{"formula": "lithium hexafluorostannate", "sg": "P-31m", "xc": "PBE+D3(BJ)", "bulk modulus [GPa]": 63}
{"formula": "WGeSiO6", "sg": "P2", "xc": "DFT-r2SCAN", "atomic volume [A^3/atom]": 15.9}
{"formula": "CdSrAsI", "sg": "Pmm2", "xc": "SevenNet-l3i5+D3(BJ) (machine-learned potential)", "remark": "doubtful: it relaxed to a cell whose proportions differ from the given one's by over 8%", "atomic volume [A^3/atom]": 39.7}
{"formula": "SnAl3", "sg": "Pm-3n", "case": "lattice parameters set to Zr3Sn values", "xc": "DFT-r2SCAN", "remark": "doubtful", "electronic DOS in a window of about ±0.2 eV centered on the Fermi energy [states/eV per atom]": 0.580}
{"formula": "CrAuTe2", "sg": "P-3m1", "case": "(11-20) plane strained biaxially by +2%, remaining dimensions unchanged", "xc": "DFT-PBE", "⟨dNN⟩ [Å]": 2.880, "d_min(Te–first shell) [Å]": 2.837, "longest Te–neighbour distance in the first coordination sphere [Å]": 3.051}
{"formula": "SnCd6AlZr10", "sg": "P-31m", "xc": "DFT-PBEsol", "theoretical band-gap energy [eV]": 0.00}
{"formula": "GaIn2AlO6", "sg": "R3", "xc": "MACE-MPA-0 (machine-learned potential)", "C44 [GPa]": 72.90, "Poisson's ratio from the Hill-averaged bulk and shear moduli": 0.291, "speed of sound (longitudinal, polycrystalline) [km/s]": 6.582, "polycrystalline transverse sound velocity [km/s]": 3.571, "elastic Debye temperature θD [K]": 533.4}
{"formula": "ZnCdMg2Se4", "sg": "Pm", "case": "uniaxially strained by +2% along [100], zero transverse strain", "xc": "PET-MAD-S 1.6 (machine-learned potential)", "E_strain [meV per atom]": 2.786, "axial stress under uniaxial loading (tensile positive) [GPa]": 1.699}
{"formula": "cubic BZO", "case": "+2% biaxial strain parallel to (110)", "xc": "rigid-ion Morse (force field)", "atomic volume [A^3/atom]": 15.2, "observed": "unstrained BaZrO3 (Pm-3m): volume = 14.73 Å³/atom (diffraction)"}
{"formula": "W3CP2", "sg": "R32", "xc": "DFT-PBEsol", "electronic DOS in a window of about ±0.2 eV centered on the Fermi energy [states/eV per atom]": 0.400, "Hill-averaged shear modulus GH [GPa]": 152.4, "E_Hill [GPa]": 389.6, "C11 [GPa]": 432.7, "C12 [GPa]": 188.5, "C13 [GPa]": 216.0}
{"formula": "α-elemental tin", "case": "+0.75% biaxial strain parallel to (001)", "xc": "DFT (LDA)", "remark": "without LO-TO splitting", "ω_max(Γ) [cm-1]": 191, "observed": "Sn (alpha (diamond cubic), Fd-3m): highest zone-centre phonon = 196.7 cm⁻¹ (film, 300 K, Raman mapping)"}
{"formula": "Ho2FeSe4", "sg": "Fd-3m", "xc": "DFT-PBE", "lattice parameter a [Å]": 11.45}
{"formula": "AlGa2Sb3", "sg": "Imm2", "xc": "DFT-PBEsol", "atomic volume [A^3/atom]": 28.8}
{"formula": "Al2CuNi", "sg": "P4/mmm", "case": "lattice parameters set to RuCuAl2 values", "xc": "DFT (LDA)", "remark": "doubtful", "average band velocity magnitude at EF [10⁵ m/s]": 9.910}
{"formula": "GeSb2Se4", "case": "ultrathin sheet, uniaxial strain of -1% in the sheet plane, transverse to the shortest primitive vector", "xc": "DFT-r2SCAN", "remark": "doubtful", "IP [eV]": 4.93}
{"formula": "ZrTiO4", "sg": "R-3m", "case": "external pressure of 5 GPa", "xc": "DFT (LDA)", "average electron effective mass [m0]": 1.55}